## MnO2 [Pbcn]
PBEsol+U results
strength of the strongest infrared line: 1262 km/mol per formula unit
strength per volume of all the infrared lines: 160.30 km/mol per Å³
share of the strongest infrared line in the strength of all: 29 %
highest vibration at Γ, without the longitudinal shift: 726 cm⁻¹
measured: MnO2 (lambda, delithiated spinel, Fd-3m): highest zone-centre phonon 640 cm⁻¹ (powder, ex situ Raman mapping)